Simulation summary

Q: What does AM05 give for YO2 [Amm2, no. 38]?
A: The volume is 12.6 Å³/atom.
In the lab, YO2 (P21/c) shows a volume of 17.16 Å³/atom (diffraction).

Q: What does EV93 give for NaLiCdO2 [C2/m, no. 12] (biaxial ε_∥ = +0.75%, (001) plane)?
A: The calculated band gap is 1.49 eV.

Task: estimate the mBEEF result for Nb3Fe [Fm-3m, no. 225].
Answer: calculated band gap 0.00 eV

Task: estimate the DFT-r2SCAN result for GaGeO3 [P-31m].
Answer: lattice constant a 4.956 Å, lattice constant c 5.845 Å, density 5.085 g/cm³, mean distance to the nearest neighbour 1.823 Å, shortest distance from O to its first shell of neighbours 1.786 Å and longest distance from O to its first shell of neighbours 1.971 Å

Q: What does DFT (LDA) give for MgCd6SeTe6 [R3m, no. 160]?
A: The calculated smallest direct gap is 0.686 eV.

Q: What does BEEF-vdW give for Cs2TiF4Cl2 [C2/m] (at 3 GPa)?
A: The lowest optical phonon at the zone centre (negative if imaginary) is 46.56 cm⁻¹.

Task: estimate the DFT-PBEsol result for ordered In0.25Ga0.75As0.75Sb0.25 [Pm, no. 6].
Answer: lowest optical phonon at the zone centre (negative if imaginary) 38.61 cm⁻¹

Task: estimate the PBEsol+U result for SrVF6 [R-3m, no. 166] (biaxial ε_∥ = -1%, (11-20) plane).
Answer: net moment 0.12 μB/atom

Q: What does DFT-r2SCAN give for LaTiPt2Al [I-4m2] (on the lattice of SrTiPt2Al)?
A: The resistivity times mean free path, ρλ (along c) is 50.99 10⁻¹⁶ Ω m².

Q: What does DFT-r2SCAN give for ordered K0.5Rb1.5BrClF2 [Amm2, no. 38]?
A: The mean electronic relative permittivity is 2.574 and the long-wavelength refractive index (mean over directions) is 1.604.

Task: estimate the DFT-PBEsol result for CaAlF6 [Fm-3m] (+1.5% uniaxial strain along [111]).
Answer: volume 16.5 Å³/atom

Task: estimate the r²SCAN+rVV10 result for antiperovskite Co3InN.
Answer: volume 11.1 Å³/atom